Formula & Space group & Theory & Volume per atom [Å3/atom] & measured \\
\hline
KIBr & C2/m, monoclinic & MACE-MPA-0 (machine-learned potential) & 48 & - \\
CoOs3Ga & Cm & MACE-MPA-0 (machine-learned potential) & 13 & - \\
Mg$_3$Ba & P6$_3$/mmc, hexagonal & r²SCAN & 34 & - \\
AgLi$_2$AsS$_4$ & I$\bar{4}$2m, tetragonal & HSE & 21 & - \\
InAu$_2$Ho & Fm$\bar{3}$m, cubic & GGA-PBEsol & 20 & volume = 20.27 Å³/atom (diffraction) \\
Zr$_3$Se$_2$ & Fmmm, orthorhombic & r²SCAN & 22 & - \\
Ag$_2$YMg & P4/mmm, tetragonal & r²SCAN & 21 & - \\
Sc$_4$TeSe$_3$Cl$_4$ & Fmm2, orthorhombic & HSE06+D3 & 26 & - \\
ZrTa2N & P4/nmm & HSE & 15 & - \\
hexagonal Sc3Ti3FeBiSb & P-6 & GGA-PBEsol & 20 & - \\
Al$_5$Mo & R32, rhombohedral & GGA-PBEsol & 15 & Al5Mo (R-3c): volume = 15.47 Å³/atom (diffraction) \\
ZnLiRbO$_2$ & C2/m, monoclinic & HSE & 14 & - \\